β-PdZn (No. 123) by LDA (VWN) => N(E) within ~0.2 eV of EF 0.212 states/eV per atom, Fermi-surface average of vF 10.86 10⁵ m/s
bcc elemental tantalum, pressure: 4 GPa by PET-OMAD-S (machine-learned potential) => vL (polycrystal) 3.623 km s⁻¹, vt (polycrystal) 1.264 km s⁻¹, θD from elastic constants 165.5 K [expt.: Ta (Im-3m) at ambient pressure: transverse speed of sound = 2 km/s (293 K); Ta (bcc (A2), Im-3m) at ambient pressure: longitudinal speed of sound = 4240 m/s; Ta (bcc, Im-3m) at ambient pressure: Debye temperature = 245 K (calorimetric, approximate)]
titanium(III) nitride by r²SCAN => λ 0.760, mean free path of electrons at 300 K 3.712 nm
MgIn2GeN4 (No. 82) by HSE06@PBE => calculated Eg^dir 1.925 eV
LiH (Fm-3m) by PBE => C44 48.88 GPa, ν (Hill average) 0.076, vL (polycrystal) 10.69 km s⁻¹, vt (polycrystal) 7.241 km s⁻¹, θD from elastic constants 1176 K [expt.: C44 = 42.4 GPa (single crystal, ultrasonic sound velocity), Poisson's ratio = 0.086 (polycrystal, 298 K, 6Li isotope, ultrasound), longitudinal speed of sound = 10.05 km/s (polycrystal, 298 K, 7Li isotope, ultrasound), transverse speed of sound = 7.18 km/s (polycrystal, 298 K, 6Li isotope, ultrasound), Debye temperature = 1190 K (calorimetric, 7LiH, low-temperature value)]
MgZn2O3 (P3m1), +1% uniaxial strain along [0001] by PBE+D3 (remark: doubtful: the cell isn't fully relaxed) => V/N 12.4 Å³/atom
lead carbodiimide (No. 166) by PBE0@PBE => calculated band-gap energy 2.40 eV
HgZn2SSe2 (I-4m2) by PBEsol (remark: without LO-TO splitting) => ω_max(Γ) 279 cm⁻¹
antifluorite dipotassium telluride, uniaxial ε_[001] = +2%, ε⊥ = 0 by r²SCAN => strain-induced change in total energy 1.256 meV atom⁻¹, stress along the uniaxial loading direction (positive for tension) 0.473 GPa
alpha-elemental boron (No. 166), -3% biaxial (0001) strain at constant perpendicular cell length by vdW-DF2 => hole effective mass (harmonic mean over directions) 0.268 m_0 [expt.: unstrained B (β-rhombohedral, R-3m): hole mass = 1.8 m_e]
TiPdGe (No. 216), pressure: 5 GPa by HSE03 => calculated band-gap energy 0.89 eV
AuPd2In (No. 156) by rVV10 => calculated band-gap energy 0.00 eV